{"compound": "orthorhombic AsMoP3Ta3", "space_group": "#38", "method": "PBEsol+DMFT", "largest paramagnetic-state d-shell local moment at long times [μ_B]": 0.096, "largest instantaneous d-electron local moment [μ_B]": 1.744, "effective mass enhancement": 1.039}
{"compound": "cubic CoGeIrMn", "space_group": "#216", "system": "at 3 GPa", "method": "r2SCAN", "cell length a [Å]": 5.897, "ρ [g/cm3]": 12.27, "nearest-neighbor distance averaged over all atoms [Å]": 2.554, "shortest Co–neighbor distance in the first coordination shell [Å]": 2.554, "maximum first-shell Co–neighbour separation r_max [Å]": 2.554, "relative volume variation [%]": -1.347}
{"compound": "tetragonal Hg2MgS4Zn", "space_group": "#121", "system": "on the lattice of MgCdHg2S4", "method": "HSE06", "nearest-neighbor distance averaged over all atoms [Å]": 2.474, "mean distance d_avg of the 4 nearest atoms from the Zn site [Å]": 2.414}
{"compound": "Al2PSb", "space_group": "R3m", "system": "+2.25% uniaxial strain along [0001], other dimensions held", "method": "PBEsol", "computed lowest direct bandgap [eV]": 0.455}
{"compound": "orthorhombic molybdenum disilicide", "space_group": "#63", "method": "r2SCAN", "remark": "without LO-TO splitting", "ω_max(Γ) [cm-1]": 361, "experimental value": "MoSi2 (I4/mmm): highest zone-centre phonon = 440 cm⁻¹ (Raman scattering)"}
{"compound": "monoclinic O8PbSiSn2", "space_group": "#12", "method": "PBEsol", "polycrystalline shear modulus in the Voigt-Reuss-Hill approximation [GPa]": 91.50, "Hill-averaged Young's modulus [GPa]": 235.8, "νH": 0.289, "polycrystalline P-wave velocity [km/s]": 6.490, "polycrystalline transverse sound velocity [km/s]": 3.538, "θD from the mean sound velocity [K]": 522.4}
{"compound": "Ga6NP4As", "space_group": "R3", "method": "GAM", "atomic volume [Å³ per atom]": 19.8}
{"compound": "K2NaH2F", "space_group": "Cm", "system": "-1.2% biaxial strain in the (001) plane", "method": "PBEsol", "atomic volume [Å³ per atom]": 17.9}
{"compound": "La3Zn2Si", "space_group": "P4/mmm", "method": "optB88-vdW", "computed bandgap [eV]": 0.00}
{"compound": "trigonal IInO6Ra", "space_group": "#149", "method": "HSE06", "formation energy per atom [eV atom⁻¹]": -1.42}
{"compound": "tetragonal SrC2", "space_group": "I4/mmm", "method": "HSE06", "atomic volume [Å³ per atom]": 19.1, "experimental value": "volume = 19.09 Å³/atom (diffraction)"}
{"compound": "monoclinic AgBa2Cd2CuS5", "space_group": "#8", "system": "+2.25% biaxial strain in the (001) plane", "method": "HSE06", "cell length a [Å]": 14.88, "lattice constant b [Å]": 4.276, "length of lattice vector c [Å]": 9.480, "ρ [g/cm3]": 5.104, "nearest-neighbor distance averaged over all atoms [Å]": 2.608, "shortest Cu–neighbor distance in the first coordination shell [Å]": 2.317}
{"compound": "NiAs-type magnesium selenide", "method": "TASK", "computed lowest direct bandgap [eV]": 4.953, "experimental value": "MgSe (zinc blende, F-43m): band gap = 4.05 eV (300 K)"}
{"compound": "tetragonal BeMg3OP2", "space_group": "#123", "method": "r2SCAN", "remark": "doubtful: the gap is so narrow that the bands may be inverted", "directionally averaged hole effective mass (harmonic mean) [m0]": 0.498}
{"compound": "V2TaNbC4", "space_group": "P2/m", "method": "HSE06", "atomic volume [Å³ per atom]": 9.9}
{"compound": "monoclinic BiLaO6Ra2", "space_group": "#12", "method": "LDA", "computed bandgap [eV]": 2.09}
{"compound": "tetragonal AgAu2Zn", "space_group": "#123", "method": "LDA", "formation energy per atom [eV atom⁻¹]": -0.15}
{"compound": "hexagonal Ga3Ge2Y3Zn", "space_group": "#189", "method": "r2SCAN", "basal-plane resistivity due to electron-phonon scattering at 300 K [μΩ·cm]": 57.47, "300 K lattice-scattering resistivity along c [μΩ·cm]": 53.51, "electron-phonon coupling constant λ": 0.396, "electron mean free path (EMFP) at 300 K [nm]": 5.641}
{"compound": "zinc silicate phase II", "system": "at 6 GPa", "method": "HSE06", "computed lowest direct bandgap [eV]": 4.982, "experimental value": "Zn2SiO4 (willemite, R-3) at ambient pressure: band gap = 5.4 eV"}
{"compound": "Si2GeSn", "space_group": "Fmm2", "system": "+1.5% uniaxial strain along [001]", "method": "PET-OMat-S (machine-learned potential)", "strain energy [meV atom⁻¹]": 1.219, "uniaxial tensile stress (negative in compression) [GPa]": 1.147}
{"compound": "trigonal CaCuLaPt", "space_group": "#156", "method": "HSE06", "atomic volume [Å³ per atom]": 25.7}
{"compound": "orthorhombic Ca3O7Sn2", "space_group": "#65", "method": "PBEsol", "computed bandgap [eV]": 1.95}
{"compound": "orthorhombic Ag3S2Se2V", "space_group": "#35", "method": "SevenNet-0 (machine-learned potential)", "remark": "without LO-TO splitting", "ω_max(Γ) [cm-1]": 387}
{"compound": "trigonal AlAs2In5P4", "space_group": "#156", "method": "PBEsol", "single-crystal elastic constant C44 [GPa]": 24.92, "νH": 0.286, "HV (empirical estimate) [GPa]": 4.432, "polycrystalline P-wave velocity [km/s]": 4.556, "polycrystalline transverse sound velocity [km/s]": 2.496, "θD from the mean sound velocity [K]": 280.8}